Formula	Symmetry	Case	Method	Remark	ω$_{max}$(Γ) [cm⁻¹]	experimental value
monoclinic KICl	Cm, monoclinic	-	HSE06	without LO-TO splitting	300	-
tetragonal Y$_3$Ru$_2$Ni	P4/mmm, tetragonal	+2% biaxial strain in the (110) plane, other dimensions held	r²SCAN	without LO-TO splitting	208	-
rhombohedral Mg$_2$Cu$_3$S$_4$Te	R3m, rhombohedral	-1.5% uniaxial strain along [0001]	PET-OMat-S (machine-learned potential)	without LO-TO splitting	395	-
rhombohedral Ta$_2$W$_5$	R-3m, rhombohedral	-	PBEsol	without LO-TO splitting	202	-
orthorhombic Ca$_2$RhCuGa	Imm2, orthorhombic	-	HISS	without LO-TO splitting	236	-
orthorhombic GeSi$_5$C$_2$	Amm2, orthorhombic	-	PBEsol	without LO-TO splitting	643	-
Nb4Mn	I4/m	-	HISS	without LO-TO splitting	264	-
stishovite (SiO$_2$)	P4$_2$/mnm, tetragonal	-1% uniaxial strain along [100]	r²SCAN	without LO-TO splitting	964	unstrained SiO2 (P42/mnm): highest zone-centre phonon = 966.2 cm⁻¹ (Raman)
Hf2CuIr	Fm-3m	-	PBEsol	without LO-TO splitting	144	-
monoclinic BaSiP$_2$O$_8$	C2/m, monoclinic	-1% uniaxial strain along [010]	PBEsol	without LO-TO splitting	1191	-
orthorhombic In$_2$TeS	Pmn2$_1$, orthorhombic	-1% uniaxial strain along [001]	r²SCAN	without LO-TO splitting	311	-
tetragonal ZrPtCu$_2$	P4/mmm, tetragonal	-	BLYP	without LO-TO splitting	173	-
hexagonal TiBiS$_2$	P-6m2, hexagonal	-	PET-OMat-S (machine-learned potential)	without LO-TO splitting	373	-
Al4N3P	Cm	-	r²SCAN	without LO-TO splitting	661	-
orthorhombic Ca$_4$OS$_3$	Pmn2$_1$, orthorhombic	+2.4% shear strain between [100] and [010]	HSE06	without LO-TO splitting	378	-
rhombohedral In$_7$P$_6$Sb	R3m, rhombohedral	-	GFN1-xTB (tight binding)	without LO-TO splitting	350	-
RbSbO2	C2/c	-	PET-OMAD-S (machine-learned potential)	without LO-TO splitting	584	-
tetragonal TiTaGe	I4/mmm, tetragonal	-	HSE06	without LO-TO splitting	282	-
ZrIrLiAl	F-43m	-	HSE06	without LO-TO splitting	430	-
tetragonal Ti$_3$NbZn$_2$	P4/mmm, tetragonal	-	r²SCAN	without LO-TO splitting	256	-
cubic GaNbO$_4$	F-43m, cubic	-	BLYP	without LO-TO splitting	972	-
tetragonal In$_2$GaAlAs$_4$	P-4m2, tetragonal	-	r²SCAN	without LO-TO splitting	359	-
tetragonal ZrMo$_2$B$_2$	I4/mmm, tetragonal	-	PBEsol	without LO-TO splitting	764	-
MoB2	P63/mmc	-	PET-OMat-S (machine-learned potential)	without LO-TO splitting	900	-
HgZnCdSe3	Cc	+1% uniaxial strain along [010]	PET-OMat-S (machine-learned potential)	without LO-TO splitting	192	-
cubic NiGaSn	F-43m, cubic	-	N12	without LO-TO splitting	203	-
trigonal SrScAu$_2$Ga$_2$	P-3m1, trigonal	-	PBEsol	without LO-TO splitting	220	-
rhombohedral CdHgSeTe	R3m, rhombohedral	+3% biaxial strain in the (0001) plane, other dimensions held	SevenNet-l3i5+D3(BJ) (machine-learned potential)	without LO-TO splitting	156	-
tetragonal Hf$_2$WAu	P4/mmm, tetragonal	-	vdW-DF3-opt2	without LO-TO splitting	164	-
ZnBiI	Cmcm	-	rVV10	without LO-TO splitting	175	-
rhombohedral La$_5$C	R-3m, rhombohedral	-	HSE06+D3(BJ)	without LO-TO splitting	364	-
rhombohedral Sc$_3$GaAlN$_5$	R3m, rhombohedral	-1.5% uniaxial strain along [0001]	r²SCAN	without LO-TO splitting	791	-